SrFeRhP$_2$ (I$\bar{4}$m2, No. 119) by MACE-MPA-0 (machine-learned potential) → volume per atom 17.7 Å³ per atom
ordered Rb$_{0.5}$Na$_{0.5}$PbSb (Cm, No. 8) by r2SCAN → volume per atom 36.8 Å³ per atom
TaV$_4$Pd (Cmmm, No. 65) by r2SCAN → volume per atom 14.4 Å³ per atom
SrMg$_2$Ti$_2$O$_7$ (Cm, No. 8) by SevenNet-l3i5 (machine-learned potential) → volume per atom 11.7 Å³ per atom
BeCd$_3$Se$_4$ (P$\bar{4}$3m, No. 215) by PET-MAD-S 1.6 (machine-learned potential) → volume per atom 25.4 Å³ per atom
Co$_6$Zn$_2$C (P4/mmm, No. 123) by SevenNet-0 (machine-learned potential) → volume per atom 11.0 Å³ per atom
ZnHg$_2$BiI$_3$ (Pm, No. 6) by r2SCAN → volume per atom 40.9 Å³ per atom
CuNb$_2$O$_6$ (P$\bar{1}$, No. 2) by PBEsol (remark: not the ground state) → volume per atom 12.4 Å³ per atom [measured: CuNb2O6 (Pbcn): volume = 11.26 Å³/atom (diffraction)]